DFT results

## rhombohedral lanthanum orthoferrite in #167, -1% strain applied along the [112̄0] axis
DFT-r2SCAN results
mean strain normal to the load axis: 0.295 %

## Fe3GaN in Cmcm
DFT-r2SCAN results
N(E) within ~0.2 eV of E_F: 0.671 states/eV per atom
near-E_F spin polarization: -37.37 %
maximum local spin moment: 2.379 μB

## PbZnS₂ in #156
PET-MAD-S 1.6 (machine-learned potential) results
remark: without LO-TO splitting
highest Γ-point phonon frequency: 299 cm^-1

## ZrTaNb in P3m1, -3.6% biaxial strain in the (0001) plane, other dimensions held
DFT-PBEsol results
N(E) within ~0.2 eV of E_F: 1.216 states/eV per atom
⟨v_F⟩: 3.320 10⁵ m/s
elastic strain energy: 56.85 meV per atom
mean in-plane stress (negative in compression): -14.12 GPa

## Cd₆S₅Te in #146, -0.5% strain applied along the [11̄00] axis
DFT-HSE06 results
theoretical min. direct gap: 1.882 eV
m_h* (harmonic average over directions): 0.405 m₀
elastic strain energy: 0.149 meV per atom
axial stress under uniaxial loading (tensile positive): -0.251 GPa

## Mo3Co3Ru2 in Pmm2
DFT-PBEsol results
volume per atom: 13.2 Å^3/atom

## Mg₃Pd₄Hg₂ in #164
DFT-PBEsol results
N(E) within ~0.2 eV of E_F: 0.350 states/eV per atom

## Mg₂SnZnO₄ in #10, P = 16 GPa
DFT-PBEsol results
volume per atom: 10.3 Å^3/atom

## Ba₂La₂O₅ in #123
SevenNet-0 (machine-learned potential) results
formation enthalpy: -2.94 eV per atom

## K₂MnGeF₆ in #148, (0001)-plane biaxial strain: -1%
WC results
net magnetization: 0.50 Bohr magnetons per atom

## rhombohedral LAO in #167
DFT-PBEsol results
remark: doubtful: the cell is unstable against strain in DFT
bulk elastic modulus: 199 GPa
experiment: bulk modulus = 177 GPa (rhombohedral perovskite, XRD)

## Zn3Hg5Se4Te4 in Cm, P1 order with 58% unlike pairs
PET-MAD-S 1.6 (machine-learned potential) results
energy per atom referenced to the Cm-ordered phase with 58% unlike pairs: -0.038 meV per atom

## RuCo₃Ge₃Si in #146
DFT-HSE06 results
net magnetization: 0.38 Bohr magnetons per atom

## Ca₂FeRu₃Si₂P₂ in #45
PET-OMat-S (machine-learned potential) results
polycrystalline transverse sound velocity: 3.628 km/s
θ_D^el: 473.0 K

## Ga₆NSb₅ in #156
DFT-r2SCAN results
volume per atom: 26.0 Å^3/atom

## Na₂CoSe₂ in #72, parallel spins
BEEF-vdW results
N(E) within ~0.4 eV of E_F: 0.647 states/eV per atom
near-E_F spin polarization: -57.37 %
maximum local spin moment: 2.114 μB